Q: What does DFT-LDA give for Ca2Ti2SnO8 (C2/m) (remark: doubtful)?
A: The me* is 2.08 m₀.

Q: What does DFT (PBEsol) give for ScZrRh₂ (No. 225)?
A: The bulk elastic modulus is 167 GPa.

Q: What does HSE06 hybrid DFT give for HfGaAs (P4/nmm)?
A: The N(E) within ~0.2 eV of EF is 0.493 states/eV per atom.

Task: estimate the r2SCAN meta-GGA result for InTe (indium monotelluride) (No. 225) (biaxially strained by +2.4% in the (111) plane).
Answer: N(E) within ~0.2 eV of EF 0.491 states/eV per atom, mean Fermi velocity ⟨vF⟩ 9.141 10⁵ m/s and avg. in-plane stress (+ = tension) 1.437 GPa

Task: estimate the r2SCAN meta-GGA result for Sr3Y2Ag2O5Se2 (I4/mmm).
Answer: lowest optical phonon frequency at Γ (imaginary shown as negative) -111.9 1/cm, average ε∞ 5.061 and long-wavelength index of refraction (isotropic average) 2.250

Task: estimate the DFT (PBEsol) result for In₅AlN₆ (No. 156) (remark: doubtful: the gap is so narrow that the bands may be crossed or inverted).
Answer: calculated energy band gap 0.04 eV

Q: What does r2SCAN meta-GGA give for Ca6Al3GaAs8 (P1)?
A: The E_f is -1.12 eV/atom.

Q: What does SevenNet-0 (machine-learned potential) give for PbO₂ (lead(IV) oxide) (No. 12) (at 6 GPa)?
A: The volume per atom is 13.1 A^3/atom.
In experiments on PbO2 (P42/mnm) at ambient pressure, the volume is 13.88 Å³/atom (diffraction).

Task: estimate the DFT (PBEsol) result for CsKSe (No. 131).
Answer: static dielectric constant ε0 8.0

Q: What does PET-OMAD-S (machine-learned potential) give for CaAg₅Mg (No. 119)?
A: The Hill shear modulus is 27.11 GPa, the aggregate Young's modulus Y (VRH) is 72.33 GPa, the elastic modulus C11 is 109.3 GPa, the elastic modulus C12 is 62.58 GPa, the elastic modulus C13 is 44.78 GPa and the elastic modulus C33 is 131.4 GPa.

Task: estimate the r2SCAN meta-GGA result for Nb₃TiRh₂ (No. 99).
Answer: E_f -0.35 eV/atom

Q: What does HSE06 hybrid DFT give for Mg₆SeTe₅ (No. 146) (biaxially strained by +2% in the (10-10) plane)?
A: The volume per atom is 33.1 A^3/atom.

Task: estimate the r2SCAN meta-GGA result for CaB₂ZrS₃O₃ (No. 1) (remark: without LO-TO splitting).
Answer: ω_max(Γ) 1263 1/cm

Q: What does rVV10 give for MgGa₂SnO₆ (No. 164) (remark: doubtful: two programs disagree under rVV10)?
A: The phonon thermal conductivity along the c-axis at 300 K is 3.300 W m-1 K-1.

Task: estimate the HSE06 hybrid DFT result for In₅Al₂As₄P₃ (No. 160) (sheared by +2.25% between the [1-100] and [0001] axes) (remark: without LO-TO splitting).
Answer: ω_max(Γ) 439 1/cm

Task: estimate the SG4 result for CsScBiH (No. 156).
Answer: volume per atom 33.5 A^3/atom

Task: estimate the HSE06 hybrid DFT result for Ba2Ga (I4/mmm).
Answer: lowest optical phonon frequency at Γ (imaginary shown as negative) 58.82 1/cm

Q: What does DFT (PBEsol) give for RbSc2Cl7 (Cmmm)?
A: The static dielectric constant ε0 is 13.5.

Q: What does DFT (PBEsol) give for Ni₄ZnAl₃ (No. 123)?
A: The lowest optical phonon frequency at Γ (imaginary shown as negative) is 114.0 1/cm, the phonon-limited basal-plane resistivity at 300 K is 6.553 uOhm cm, the phonon contribution to the c-axis resistivity at 300 K is 7.543 uOhm cm, the electron-phonon coupling constant λ is 0.258 and the mean free path of electrons at 300 K is 15.23 nm.

Task: estimate the rVV10 result for Mn₂F₃I (No. 8) (remark: not the ground state).
Answer: volume per atom 21.7 A^3/atom

Q: What does PET-OMat-S (machine-learned potential) give for Co₂MnIn (No. 225)?
A: The E_f is 0.04 eV/atom.

Task: estimate the DFT (PBEsol) result for Ti₃GaC (No. 63) (under uniaxial strain of -1.6% in the [001] direction).
Answer: N(E) within ~0.2 eV of EF 0.683 states/eV per atom, strain energy Es 3.404 meV/atom and axial stress under uniaxial loading (tensile positive) -5.021 GPa

Q: What does DFT (PBEsol) give for TaW₃CN₃ (No. 25)?
A: The volume per atom is 10.2 A^3/atom.

Task: estimate the OFR2 result for NiCu₂ (No. 164) (under uniaxial strain of +1.5% in the [11-20] direction).
Answer: N(E) within ~0.2 eV of EF 0.592 states/eV per atom, mean Fermi velocity ⟨vF⟩ 4.777 10⁵ m/s, strain energy Es 1.621 meV/atom and axial stress under uniaxial loading (tensile positive) 2.983 GPa